SnGeSiN4 [Pm], -1% uniaxial strain along [100]
functional: GGA-PBEsol
computed smallest valence-to-conduction band gap at the same k-point: 1.626 eV

AlRh4Zr2Sb [R-3m], +2% biaxial strain in the (0001) plane
functional: r²SCAN
density of electronic states g(E) within roughly 0.2 eV on either side of the Fermi level: 0.444 states/eV per atom
strain energy Es: 10.57 meV per atom
direction-averaged in-plane stress σip (positive for tension): 4.986 GPa

GaInTe2 [Pm]
functional: PBE+D3(BJ)
remark: doubtful: the gap is so narrow that the bands may be crossed or inverted
computed smallest valence-to-conduction band gap at the same k-point: 0.170 eV

In2SeS [Pnma]
functional: rev-vdW-DF2
CBM effective mass: 0.09 m0

Al2ScYN4 [Pmm2], -3% uniaxial strain along [100]
functional: PET-OMAD-S (machine-learned potential)
mean atomic volume: 10.4 Å³ per atom

MgCdSn2O6 [R3]
functional: GGA-PBEsol
direction-averaged hole mass mh (harmonic mean): 2.276 m0

HgCdSe2 [P3m1], +0.5% biaxial strain in the (0001) plane
functional: r²SCAN
mean atomic volume: 29.5 Å³ per atom

GaInSeTe [R3m]
functional: PET-OMAD-S+D3(BJ) (machine-learned potential)
mean atomic volume: 27.3 Å³ per atom

Sn2InAg9 [P-6m2], +2.4% biaxial strain in the (11-20) plane
functional: GGA-PBE
strain perpendicular to the (11-20) plane: -2.837 %

AlInPAs [Pmn21]
functional: GGA-PBE
lowest q = 0 optical phonon frequency ν_opt (minus sign if imaginary): 42.94 cm^-1

PbCsBr2Cl [P4/mmm], -2% biaxial strain in the (110) plane
functional: LDA
mean atomic volume: 36.3 Å³ per atom

SnHfS4 [I212121]
functional: LDA
remark: doubtful: it includes the strain energy of another functional's geometry
energy relative to the ordered I-4m2 structure: -9.637 meV per atom

CuGeAl2Se5 [P3m1]
functional: LDA
mean atomic volume: 19.6 Å³ per atom

L12-ordered Au3Ag, +0.5% biaxial strain in the (001) plane
functional: EAM (force field)
mean atomic volume: 16.8 Å³ per atom

cubic SnCaO3
functional: PET-OMat-S (machine-learned potential)
mean atomic volume: 13.5 Å³ per atom
experiment: volume = 10.97 Å³/atom (diffraction)

ScY [R-3m], on the lattice of CeY
functional: GGA-PBE
average electron speed at the Fermi level: 2.345 10⁵ m/s